DFT results

NdZn2Si2 [I4/mmm] by GGA-PBEsol -> energy of formation -0.46 eV/atom
TiRu [R-3m] by GGA-PBEsol -> volume 14.5 Å³/atom; vs experiment: TiRu (Pm-3m): volume 14.47 Å³/atom (diffraction)
HgZnSTe [P3m1], at 4.5 GPa by GGA-PBEsol -> change in volume -7.456 %
Na2AlInSi4O12 [C2], +2.4% biaxial strain in the (001) plane, other dimensions held by PBE0@PBE -> computed smallest direct gap 6.565 eV
ordered Cd0.5Hg0.5S [P3m1] by GGA-PBEsol -> volume 25.2 Å³/atom
ZrTi3O8 [P-4m2], +3% uniaxial strain along [001] by PET-MAD-S 1.6 (machine-learned potential) -> energy relative to the unstrained cell 4.070 meV/atom, uniaxial stress, positive in tension 3.559 GPa
Y2Sc3N5 [C2/m], +2% biaxial strain in the (100) plane by PET-MAD-S 1.6+D3(BJ) (machine-learned potential) -> energy relative to the unstrained cell 12.05 meV/atom, mean in-plane stress, positive in tension 7.428 GPa
HfV2H4 [I41/a], -1.5% biaxial strain in the (001) plane by PET-OMat-S (machine-learned potential) -> volume 8.1 Å³/atom